Simulation summary

monoclinic Ge2BiSb3Te8 (Cm) by rev-vdW-DF2 → lattice constant a 27.64 Å, lattice constant b 4.300 Å, lattice constant c 7.453 Å, density 6.551 g/cm³, mean distance to the nearest neighbour 2.998 Å, β of the conventional cell 95.19 °
orthorhombic ordered In0.5Al0.5N (Pmc2_1) by PBEsol → lattice constant a 3.297 Å, lattice constant b 5.758 Å, lattice constant c 5.377 Å, density 5.525 g/cm³, mean distance to the nearest neighbour 1.960 Å, shortest distance between two atoms 1.891 Å
trigonal Y3Sc2InN6 (P3m1), Sr_Y center (site 3 of 3), on 1 of 9 sublattice sites by PBEsol → substitution energy 3.47 eV
cubic perovskite CsPbI3 by optB88-vdW → volume 52.4 Å³ per atom [expt.: CsPbI3 (Pnma): volume 44.39 Å³/atom (293 K, diffraction)]